nabimusaite (KCa12Si4O18(SO4)2F): theory against experiment

### Volume
| source | value | notes |
|---|---|---|
| r2SCAN meta-GGA | 13.26 Å³/atom | calculated |
| expt. | 13.40 Å³/atom | diffraction |

### Density
| source | value | notes |
|---|---|---|
| r2SCAN meta-GGA | 3.08 g/cm³ | calculated |
| expt. | 2.92 g/cm³ | nabimusaite, trigonal, directly measured |